Computed values

crystal  system  method  remark  result  measured
β-LiAlH4  -  PET-OMAD-S (machine-learned potential)  -  volume 8.4 Å³ per atom  LiAlH4 (P21/c): volume = 11.47 Å³/atom (diffraction)
Ta5Se2  neutral Se vacancy in a sheet, 28-atom supercell  MS0  doubtful  work function 3.85 eV  -